compound, space group, system, functional, remark, highest optical phonon frequency at Γ [1/cm], lab value
Mo₂IrRh, "Pmm2, #25", -, PBEsol, without LO-TO splitting, 228, -
Ta₃MoSi₂, "Cmmm, #65", -, HSE06, without LO-TO splitting, 361, -
RbZn₂BO₃Cl₂, "R32, #155", under 1.5 GPa, r2SCAN, without LO-TO splitting, 1276, -
ordered Cd₀.₅Hg₀.₂₅Zn₀.₂₅S, "P4̄m2, #115", -, PET-OMAD-S (machine-learned potential), without LO-TO splitting, 295, -
Cs₂AcLaS₃O, "Pm, #6", -, r2SCAN, without LO-TO splitting, 348, -
Hf₄GaPC₂, "P6̄m2, #187", -, r2SCAN, without LO-TO splitting, 548, -
TiSe, "P6̄m2, #187", -, HSE06, without LO-TO splitting, 301, -
Zr₆RhNi, "Pm3̄, #200", -, HSE06, without LO-TO splitting, 235, -
CaVZnF₆, "P312, #149", cell parameters taken from SrVZnF₆, MACE-MPA-0+D3(BJ) (machine-learned potential), without LO-TO splitting, 387, -
FeSi-type RuSi, P213, -1% uniaxial strain along [110], HSE06, without LO-TO splitting, 465, -
LiKSO4, I-4, -, HSE06, without LO-TO splitting, 1132, -
HgGa₂PbBr₄, "C2/m, #12", -, HSE06, without LO-TO splitting, 129, -
InNbO4, P2/c, at 2 GPa, r2SCAN, without LO-TO splitting, 817, "InNbO4 (P2/c) at ambient pressure: highest zone-centre phonon = 817 cm⁻¹ (powder, Raman spectroscopy)"
ordered Cd₀.₂₅Zn₀.₇₅S₀.₇₅Se₀.₂₅, "R3m, #160", "+3% shear, axes [0001] and [112̄0]", HSE06, without LO-TO splitting, 336, -
ordered Hf₀.₅Zr₀.₅Mo, "P4/mmm, #123", -, PBEsol, without LO-TO splitting, 206, -
MgTlF₃, "Pm3̄m, #221", under 2 GPa, r2SCAN, without LO-TO splitting, 415, -